First-principles data

## hexagonal Rh3BaGe2 (P6/mmm)
r2SCAN results
pressure coefficient of the highest-frequency mode: 4.7 cm-1/GPa
Gruneisen parameter of the highest phonon mode: 2.54
smallest Gruneisen parameter of phonon modes at 50 cm-1 and above: 0.0
bulk modulus B: 133 GPa

## monoclinic BeP2 (C2/c)
r2SCAN results
pressure coefficient of the highest-frequency mode: 8.7 cm-1/GPa
Gruneisen parameter of the highest phonon mode: 1.23
smallest Gruneisen parameter of phonon modes at 50 cm-1 and above: -0.6
bulk modulus B: 95 GPa

## orthorhombic Mn2PO4Cl (Pna2_1)
r2SCAN+U results
pressure coefficient of the highest-frequency mode: 7.8 cm-1/GPa
Gruneisen parameter of the highest phonon mode: 0.56
smallest Gruneisen parameter of phonon modes at 50 cm-1 and above: -0.8
bulk modulus B: 77 GPa

## tetragonal Ga4AuCu (P4/mmm)
r2SCAN results
pressure coefficient of the highest-frequency mode: 5.3 cm-1/GPa
Gruneisen parameter of the highest phonon mode: 2.20
smallest Gruneisen parameter of phonon modes at 50 cm-1 and above: 1.3
bulk modulus B: 90 GPa

## rhombohedral NbY6O12 (R-3)
r2SCAN results
remark: In frozen waves, with the same functional and other k-points, the mode nearest to the one at 82 cm⁻¹ lies at 115, so that frequency is doubtful
pressure coefficient of the highest-frequency mode: 5.3 cm-1/GPa
Gruneisen parameter of the highest phonon mode: 1.17
smallest Gruneisen parameter of phonon modes at 50 cm-1 and above: 1.0
bulk modulus B: 162 GPa

## cubic Fe2MgO4 (Fd-3m)
r2SCAN+U results
pressure coefficient of the highest-frequency mode: 4.8 cm-1/GPa
Gruneisen parameter of the highest phonon mode: 1.27
smallest Gruneisen parameter of phonon modes at 50 cm-1 and above: 0.0
bulk modulus B: 174 GPa
experiment: bulk modulus 182 GPa (inverse spinel, powder)

## orthorhombic PtMgSr (Pnma)
r2SCAN results
pressure coefficient of the highest-frequency mode: 6.0 cm-1/GPa
Gruneisen parameter of the highest phonon mode: 1.39
smallest Gruneisen parameter of phonon modes at 50 cm-1 and above: 1.0
bulk modulus B: 56 GPa

## pyrite-type GeN2
r2SCAN results
pressure coefficient of the highest-frequency mode: 3.8 cm-1/GPa
Gruneisen parameter of the highest phonon mode: 1.06
smallest Gruneisen parameter of phonon modes at 50 cm-1 and above: 0.77
bulk modulus B: 274 GPa
experiment: bulk modulus 284 GPa

## ullmannite-type PdSbS
r2SCAN results
pressure coefficient of the highest-frequency mode: 2.3 cm-1/GPa
Gruneisen parameter of the highest phonon mode: 0.75
smallest Gruneisen parameter of phonon modes at 50 cm-1 and above: 0.1
bulk modulus B: 95 GPa

## tetragonal TiSrN2 (P4/nmm)
r2SCAN results
pressure coefficient of the highest-frequency mode: 5.1 cm-1/GPa
Gruneisen parameter of the highest phonon mode: 0.80
smallest Gruneisen parameter of phonon modes at 50 cm-1 and above: 0.62
bulk modulus B: 129 GPa

## orthorhombic Ni3P (Cmcm)
r2SCAN results
pressure coefficient of the highest-frequency mode: 3.3 cm-1/GPa
Gruneisen parameter of the highest phonon mode: 1.68
smallest Gruneisen parameter of phonon modes at 50 cm-1 and above: 1.6
bulk modulus B: 219 GPa
experiment: Ni3P (schreibersite, I-4): bulk modulus 195 GPa (298 K, isothermal, third-order Birch-Murnaghan fit, powder and single-crystal data, synchrotron XRD compression)

## H-type La2Si2O7 (P-1)
r2SCAN results
pressure coefficient of the highest-frequency mode: 5.4 cm-1/GPa
Gruneisen parameter of the highest phonon mode: 0.43
bulk modulus B: 81 GPa